intermetallic Ag2Cu3AuSn2 (Pm, No. 6) by PBEsol → volume 16 A^3/atom
HfVS4 (Pc) by PBEsol → volume 17 A^3/atom
HfSn2GeO8 (Cmm2, No. 35) by LDA+U → volume 11 A^3/atom
Sc2InGaO6 (scandium indium gallium oxide) (R3, No. 146), biaxially strained by -1% in the (11-20) plane by PBEsol → volume 11 A^3/atom
HgZn5Te6 (mercury zinc telluride) (Cm, No. 8), biaxially strained by -2% in the (100) plane by PET-MAD-S 1.6+D3(BJ) (machine-learned potential) → volume 28 A^3/atom
wurtzite CdTe (P63mc) by PBE → volume 36 A^3/atom; vs measured: CdTe (F-43m): volume 34.01 Å³/atom (diffraction)
Na5LiS6 (Amm2), at 2 GPa by PBE → volume 21 A^3/atom
CoNi2B3 (Amm2), +3% biaxial strain in the (001) plane by SevenNet-l3i5 (machine-learned potential) → volume 8 A^3/atom
HfMo (P-6m2) by MACE-MPA-0 (machine-learned potential) (remark: doubtful: it relaxed to a cell whose proportions differ from the given one's by over 8%) → volume 19 A^3/atom
SrCaAl4Si4 (strontium calcium aluminum silicide) (P2/m, No. 10), biaxially strained by -2% in the (001) plane by MACE-MPA-0 (machine-learned potential) → volume 21 A^3/atom
wurtzite SiGe (P63mc) by MS2 → volume 21 A^3/atom
NaAg4Sb2 (sodium silver antimonide) (R-3m, No. 166) by PBE → volume 23 A^3/atom
In2PSb (R3m, No. 160), P = 8 GPa by PBEsol → volume 27 A^3/atom
cubic SnHfO3, P = 12 GPa by PBE → volume 13 A^3/atom
CeZnCuO4 (cerium zinc copper oxide) (I4mm, No. 107) by SevenNet-0 (machine-learned potential) → volume 12 A^3/atom
Hf3Si3N8 (Pm, No. 6) by PBEsol → volume 13 A^3/atom
beta-SrSi2 (I41/amd), -3% biaxial strain in the (110) plane by PET-OMat-S (machine-learned potential) → volume 22 A^3/atom; vs measured: unstrained SrSi2 (I41/amd): volume 22.63 Å³/atom (diffraction)
SnSi4Ge5 (Imm2, No. 44) by PBE → volume 23 A^3/atom
15R-ZnS by r²SCAN → volume 20 A^3/atom; vs measured: volume 19.85 Å³/atom (15-layer polytype, diffraction)
HgCdO2 (mercury cadmium oxide) (R3m, No. 160) by SevenNet-l3i5 (machine-learned potential) → volume 18 A^3/atom; vs measured: HgCdO2 (C2/m): volume 15.04 Å³/atom (diffraction)
CuSbS2 (R3m, No. 160) by SevenNet-l3i5 (machine-learned potential) → volume 23 A^3/atom; vs measured: CuSbS2 (Pnma): volume 20.70 Å³/atom (diffraction)
wurtzite AlAs (P63mc, No. 186) by PBEsol → volume 23 A^3/atom; vs measured: AlAs (F-43m): volume 22.67 Å³/atom (diffraction)
CdCu3O4 (cadmium copper oxide) (Pm, No. 6), P = 15 GPa by PBEsol → volume 10 A^3/atom
CsCl-type MgY by r²SCAN → volume 28 A^3/atom; vs measured: volume 27.20 Å³/atom (diffraction)